Calculated properties

## CoPTe (P213)
WC results
calculated E_gap: 0.5 eV

## Ge6SnTe8 (R-3), sheet, 1 layer
HSE06 results
calculated E_gap: 0.4 eV

## RbCoBiCl6 (P312, trigonal)
HSE06 results
calculated E_gap: 4.1 eV

## (100)-oriented Ba2O surface (P4/nmm, tetragonal), d_slab = 12.6 Å
r2SCAN+SOC results
calculated E_gap: 0.0 eV

## Ti3TaS2Te5Se (Pm, monoclinic)
rVV10 results
calculated E_gap: 0.0 eV

## (100)-oriented RbCaCl3 surface (P4/mbm, tetragonal), d_slab = 3.7 Å
r2SCAN results
calculated E_gap: 5.0 eV

## Ca2Sn2AsP, (110) film, t ≈ 12 Å, outermost Ca atoms replaced with Ba
HSE06 results
calculated E_gap: 0.0 eV

## V2Mo, (110) film, t ≈ 11 Å, outermost V atoms replaced with Si
HSE12s results
calculated E_gap: 0.0 eV

## (100)-oriented α-TeO2 surface, d_slab = 7.3 Å
HSE06 results
calculated E_gap: 4.2 eV
experiment: bulk TeO2 (P41212): band gap 3.58 eV (powder, 295 K, diffuse reflectance)

## Tl2HgSe2 (Pbam), (010) surface, 22.8 Å film
HISS results
calculated E_gap: 1.3 eV

## (111)-oriented Ir6Al2B surface (Fm-3m, cubic), d_slab = 4.5 Å
PBEsol results
calculated E_gap: 0.0 eV

## CoPtNi2 (I4/mmm), (100) surface, 5.4 Å film
r2SCAN results
calculated E_gap: 0.0 eV

## La3Co2Si2N3 (I4/mmm), (100) surface, 3.8 Å film
HSE06 results
calculated E_gap: 0.0 eV

## (010)-oriented HgZnS2 surface (Pna2_1, orthorhombic), d_slab = 15.9 Å
HISS results
calculated E_gap: 2.6 eV

## TiNi5Cu2 (I4/mmm), (100) surface, 7.2 Å film
v2-sregTM results
calculated E_gap: 0.0 eV

## Au8Cu6InGa (Cmmm, orthorhombic)
TM results
calculated E_gap: 0.0 eV

## (001)-oriented AuAgSn2 surface (P2_1/m, monoclinic), d_slab = 7.0 Å
HSE06 results
calculated E_gap: 0.0 eV

## Pd4Ag3Ga (I4/mmm, tetragonal)
HSE06 results
calculated E_gap: 0.0 eV

## Ag2Cu4AsPS8 (Pm, monoclinic)
HSEsol results
calculated E_gap: 1.8 eV

## BaSbSe2F (P2_1/c, monoclinic), sheet, 2 monolayers
rev-vdW-DF2 results
calculated E_gap: 1.2 eV

## Ti2GaC MAX phase (P63/mmc), (10-10) surface, 7.9 Å film
LDA results
calculated E_gap: 0.0 eV

## Li2ZnGeO4 (Pmn2_1, orthorhombic)
HSE06 results
calculated E_gap: 5.0 eV

## LaZr2Ir2 (I4/mmm, tetragonal)
r2SCAN results
calculated E_gap: 0.0 eV

## (0001)-oriented Co surface (P6/mmm, hexagonal), d_slab = 8.8 Å
HSE06 results
calculated E_gap: 0.0 eV
experiment: bulk Co (phase not stated): band gap 0 eV (a metal, no gap)

## LaLu3O6 (Cm, monoclinic)
r2SCAN results
calculated E_gap: 3.9 eV

## LiEuO2 (Pnma, orthorhombic)
HSE06 results
remark: doubtful
calculated E_gap: 3.4 eV

## NaZrS2 (R-3m), (11-20) surface, 7.2 Å film
HSE06 results
calculated E_gap: 0.0 eV

## (010)-oriented Ba3Ge4 surface (Immm, orthorhombic), d_slab = 10.0 Å
HSE06 results
calculated E_gap: 0.0 eV

## PdTeSe (P21/m), (010) surface, 7.8 Å film
HSE12s results
calculated E_gap: 0.0 eV

## Ru2CoNi (P-6m2)
r2SCAN results
calculated E_gap: 0.0 eV

## ZrSeTe (C2/m, monoclinic), sheet, 1L
rev-vdW-DF2 results
calculated E_gap: 0.0 eV

## PtNi2Cu3 (P3m1, trigonal)
PBEsol+DMFT results
calculated E_gap: 0.0 eV